Simulation summary

HSE predicts that the (010) surface of CaAgSb (Pnma) (4.6 Å film) has an electron affinity of 3.12 eV.
HSE03 predicts that a two-dimensional structure of PdGeS$_{3}$ (remark: doubtful: this method may have relaxed the cell to another structure than the given one) has an ionization potential of 6.98 eV.
GGA-PBEsol gives the (010) Au$_{4}$Sn$_{2}$Bi$_{3}$ surface (C2/m) (4.2 Å thick) a density of states within about 0.2 eV of the Fermi level of 0.563 states/eV per atom.
r²SCAN predicts that substitutional lithium on the nickel site (LiNi) in NiAl$_{2}$O$_{4}$ (I4$_{1}$/amd) (substitution level 1/4) has a spin polarisation near the Fermi level of -99.70 % and a net spin moment of the cell of 7 μB.
DD-PBE0 gives substitutional antimony on the indium site (SbIn) in delafossite AgInO$_{2}$ (Sb doping level: 25%) a calculated widest gap near the Fermi level of 1.935 eV and a calculated gap between filled and empty levels of 1.935 eV. Measurements on undoped AgInO2 (3-layer polytype, R-3m) find a band gap of 2.05 eV (powder, diffuse reflectance).
r²SCAN predicts that Hf substituting for Y (14-fold site) in Y4RuPt3 (P4/mmm) (1 in 16) has a density of states within about 0.4 eV of the Fermi level of 0.431 states/eV per atom.
r²SCAN gives the (100) surface of Ag2TlAsS4 (I222) (10.0 Å film) (remark: doubtful: the cells may differ in a second way, such as a distortion that only some of them made, so their differences needn't come from the stated change) a surface energy of 0.22 J/m².
LDA predicts that substitutional indium on the germanium site (InGe) (next to 2 Ge, 3 Si, 3 Ti and 2 Zr) in ZrTi$_{3}$Ge$_{3}$Si$_{5}$ (P2) (substitution level 1/9) has a density of states within about 0.4 eV of the Fermi level of 0.416 states/eV per atom.
GGA-PBEsol predicts that Ag$_{2}$Al$_{2}$Se$_{3}$Te (C2) has a calculated widest gap near the Fermi level of 1.015 eV and a calculated gap between filled and empty levels of 1.015 eV.
mBJ gives substitutional tellurium on the cadmium site (TeCd) in cubic CdS (F$\bar{4}$3m) (substitution level 1/16) a calculated widest gap near the Fermi level of 1.870 eV and a calculated gap between filled and empty levels of 1.870 eV. As measured, undoped CdS (sphalerite, F-43m) has a band gap of 2.42 eV (298 K).
GGA-PBEsol predicts that substitutional scandium on the tantalum site (ScTa) (site 2 of 2) in TaSi$_{2}$C$_{3}$ (Cm) (substitution level 1/6) has a density of states within about 0.4 eV of the Fermi level of 0.229 states/eV per atom.
r²SCAN gives a neutral Zn interstitial in ZnNi2Se4 (I41/amd) (28-atom cell) (remark: doubtful: a label or description may not fit the structure that was computed) a largest shift of a host atom of 2.101 Å.
PET-OMat-S (machine-learned potential) predicts that a neutral Ca vacancy in Ca2Pt4ZnSn3 (P-4m2) (30-atom cell, from the pure elements) (remark: doubtful: it relaxed to a cell whose proportions differ from the given one's by over 8%) has a formation energy of 2.78 eV.
r²SCAN predicts that a thin film exposing the (11$\bar{2}$0) face of PdAuSnSb (thickness of about 8 Å, with substitution of the outermost Sn by In) has a calculated band gap of 0.00 eV.
WC predicts that a neutral Ni vacancy (8-fold site) in LaNi3Cu (Imma) (30-atom cell) has a density of states within about 0.4 eV of the Fermi level of 0.885 states/eV per atom.
PBEsol+SOC gives substitutional chromium on the antimony site (CrSb) (site 3 of 3) in SbTe (P$\bar{3}$m1) (substitution level 1/18) a net spin moment of the cell of 2.982 μB, a largest spin moment on one atom of 3.327 μB and a largest orbital moment on one atom, in size of 0.011 μB.